Formula  Symmetry  Functional  Result  expt.
HfZr₂NbS₈  Pmm2  DFT (PBEsol)  formation energy per atom -1.20 eV atom⁻¹  -
wurtzite zinc selenide  P6₃mc  DFT (r2SCAN)  average electron effective mass 0.13 m_0  ZnSe (zincblende, F-43m): electron mass = 0.14 m_e (300 K)
ZnNi₂O₄  Fd3̄m  hybrid DFT (HSE06)  calculated Eg 0.00 eV  -
cubic perovskite strontium cobaltite  Pm3̄m  DFT (PBEsol)  volume per atom 10.8 Å³ per atom  volume = 11.23 Å³/atom (diffraction)